{"compound": "BaSi (barium monosilicide)", "space_group": "Cmcm", "system": "(0 0 1) surface, d_slab = 16.4 Å", "method": "DFT-PBE", "work function Φ [eV]": 2.44}
{"compound": "(1 1 0) L10-ordered MnGa surface", "system": "d_slab = 11.3 Å", "method": "DFT (LDA)", "work function Φ [eV]": 4.76}
{"compound": "(1 0 0) TiMo3CN surface", "space_group": "Imm2", "system": "d_slab = 4.3 Å", "method": "DFT (LDA)", "work function Φ [eV]": 4.26}
{"compound": "β-RuP4", "space_group": "P-1", "system": "(001) surface, 4.7 Å film", "method": "DFT-PBE", "work function Φ [eV]": 4.84}
{"compound": "(10-10) Be2GaTi3 surface", "space_group": "P-3m1", "system": "d_slab = 14.6 Å", "method": "DFT-PBEsol", "work function Φ [eV]": 3.60}
{"compound": "(0 1 0) PdAuSn8 surface", "space_group": "C222", "system": "d_slab = 11.8 Å", "method": "DFT-PBE", "work function Φ [eV]": 4.00}
{"compound": "Zr2AlN3", "space_group": "I4/mmm", "system": "(001) surface, 6.7 Å film", "method": "revPBE", "work function Φ [eV]": 1.37}
{"compound": "Pt2Si (diplatinum silicide)", "space_group": "I4/mmm", "system": "(1 0 1) surface, d_slab = 9.8 Å", "method": "DFT-PBEsol", "work function Φ [eV]": 5.04, "measured": "Pt2Si (I4/mmm): work function = 5.17 eV (photoemission in ultrahigh vacuum)"}